First-principles data

Crystal	Space group	System	experimental value	Theory	Remark	Result
Bi5SbSe3Te6	Cm	free-standing 2D crystal, 2 layers	-	r2SCAN+D4	doubtful	electron affinity 4.79 eV
TaZrC2	-	thin film exposing the (010) face, about 9 Å thick	-	r²SCAN	-	work function 3.42 eV
CoGeTe	Pbca	(001)-oriented surface, 11.0 Å film	-	HISS+SOC	doubtful: it includes the strain energy of another functional's geometry	surface energy 0.84 J/m2
β-USi2	P6/mmm	(11-20) surface, 8.0 Å film	-	PBEsol+SOC	doubtful: differences from other cells or methods may come from unequal k-meshes, smearings or other settings	surface energy 1.55 J/m2
CaSr8	I4/mmm	(100)-oriented surface, 12.4 Å film	-	r²SCAN	-	mean distance to the nearest neighbour 4.186 Å; distance between the film's outermost nuclei 10.54 Å; shortest distance between two atoms 4.138 Å
Ga5InSe5S	Cm	free-standing 2D crystal, 1 layer	-	rVV10	-	electron effective mass 0.16 m_e
Sr2SnO4	P42/ncm	-	Sr2SnO4 (Cmce): optical gap 4.6 eV (roughly, at an unstated temperature, by optical absorption)	HSE	-	calculated widest gap near the Fermi level 4.608 eV; calculated gap between filled and empty levels 4.608 eV
Mn3V4GdO12	Im-3	-	-	HISS	-	largest spin moment on one atom 7.011 μB
CuPdYLa	F-43m	(110)-oriented surface, 7.5 Å film	-	HSE	-	calculated band gap 0.00 eV
MgIn2SnAs4	I-42m	Zn substituting for Mg, 1 in 4	-	GGA-PBEsol	-	substitution energy 0.59 eV
RbICl	P-1	Na_Rb center, 1 in 10	-	HSE	-	calculated widest gap near the Fermi level 2.913 eV; calculated gap between filled and empty levels 2.913 eV
Al3FeZr2	R-3m	Zr_Fe^× center, 24-atom cell	-	PBEsol+DMFT	-	largest lasting moment of a d shell in the paramagnet 1.115 μB; largest instantaneous moment of a d shell 2.024 μB
CdMgSSe	Cm	O_i^× center, 36-atom cell, from the pure elements	-	r²SCAN	-	formation energy -0.72 eV
SnTi2Hf2S10	C2/m	-	-	r2SCAN+D3(BJ)	-	mean spacing of the layers 5.820 Å
Al3GaPAs3	Amm2	Ge_As center (next to 4 Al), 1 in 18	-	AM05	doubtful: it includes the strain energy of another functional's geometry	substitution energy 1.93 eV
Li2ZnGeS4	Pc	Sb substituting for Ge, 1 in 4	-	TASK	-	net spin moment of the cell 1 μB; largest spin moment on one atom 0.159 μB
ZrHfCS	P6_3mc	I_S center, 1 in 8	-	LDA	doubtful	density of states within about 0.4 eV of the Fermi level 0.264 states/eV per atom
PdNa2Cl6	-	Na_Pd^× center in a sheet, 36-atom cell	-	TPSS	-	net spin moment of the cell 3 μB; largest spin moment on one atom 0.301 μB
SrMgSn	Pnma	(001) surface, 17.5 Å film	-	GGA-PBEsol	-	work function 2.42 eV
RuCs2Cl6	Fm-3m	(110)-oriented surface, 10.7 Å film	-	GGA-PBEsol	-	magnetic moment 0.22 μB/atom
SnPbTe2	R-3m	(11-20)-oriented surface, 11.2 Å film	-	r²SCAN	-	electron affinity 4.26 eV
Al3Ir2Ca2	C2/m	(001)-oriented surface, 12.8 Å film	-	HSE	-	calculated band gap 0.00 eV
MnS2O6F2	P-3	free-standing 2D crystal, 1 layer	-	r2SCAN+rVV10	-	ionization potential 6.49 eV
BiHgBaNa	F-43m	(110)-oriented surface, 5.7 Å film	-	r²SCAN	-	ionization potential 3.26 eV
Sn2Pb3S4Se	Imm2	V_Sn^× center (site 2 of 2), 30-atom cell	-	LDA	-	calculated gap between filled and empty levels 0.042 eV
Ru3Nb2Ti	P-3m1	(11-20)-oriented surface, 6.6 Å film	-	r²SCAN	-	density of states within about 0.2 eV of the Fermi level 0.692 states/eV per atom
BaLiP	P-6m2	-	-	r²SCAN	-	lattice constant a 4.417 Å; lattice constant c 4.515 Å
KLiBr2	Cmcm	neutral Li vacancy, 32-atom cell	-	rev-vdW-DF2	-	calculated widest gap near the Fermi level 4.311 eV; calculated gap between filled and empty levels 0.000 eV
BeK2O2	P2_1/c	(010)-oriented surface, 11.5 Å film	-	r²SCAN	-	calculated band gap 2.43 eV
AlMnSi	P4/nmm	-	-	SevenNet-l3i5 (machine-learned potential)	-	formation energy -0.35 eV/atom
GaNi7As2	I4/mmm	(100)-oriented surface, 7.2 Å film	-	r²SCAN	doubtful: the cells may differ in a second way, such as a distortion that only some of them made, so their differences needn't come from the stated change	distance between the film's outermost nuclei 6.567 Å
Pt6Y2Si	C2/m	-	-	GGA-PBEsol	-	calculated band gap 0.00 eV